Computed values

| compound | space group | method | result | experiment |
|---|---|---|---|---|
| MgSn2As2 | R-3m | r²SCAN+rVV10 | energy of formation -0.28 eV/atom | - |
| MgCrO4 | Cmcm | HSE06 hybrid DFT | volume 12.2 Å³/atom | volume 11.78 Å³/atom (diffraction) |
| SnTe2 (01-13) surface | P-3m1 | r²SCAN+rVV10 | work function 5.04 eV | - |
| HgBeS2 | I-42d | a photodiode's simulation (drift-diffusion, with HSE06's gap and AMSET on r²SCAN's bands) | photodiode bandwidth 3.87 GHz; bandwidth-efficiency product 3.87 GHz; saturation current density 290.1 A/cm²; quantum efficiency at 355 nm 100 % | - |
| Hf4ZrN4 | I4/m | r2SCAN meta-GGA | spin polarisation of the current, negative for the minority spin 0.00 %; lowest plasma frequency of any direction 4.08 eV; highest plasma frequency of any direction 4.66 eV; resistivity times mean free path 13.3 10⁻¹⁶ Ω m²; resistivity times mean free path, along the best axis 12.4 10⁻¹⁶ Ω m²; resistivity times mean free path, along the worst axis 15.5 10⁻¹⁶ Ω m² | - |
| La2MgNiO6 | R-3 | AMSET without the carriers' screening of phonons (r²SCAN's bands fitted to HSE06's, with spin-orbit coupling) | mobility of electrons at 600 K by AMSET 3 cm²/(V s); peak power factor with electrons at 600 K by AMSET 4.9 μW/(cm K²); Seebeck coefficient with 10¹⁹ electrons per cm³ at 600 K by AMSET -460 μV/K; peak figure of merit with electrons at 600 K for an assumed lattice 0.25; mobility of electrons at 600 K by AMSET along the second-best axis 3 cm²/(V s); rate at which polar phonons scatter electrons in the pure crystal at 600 K 372.0 per ps | - |
| Sr2GaTaO6 | I4/m | r²SCAN+U | density 7.07 g/cm³; energy above competing phases -35 meV/atom | - |
| SrPdIn4 (150) surface | Cmcm | r2SCAN meta-GGA | work function 3.70 eV | - |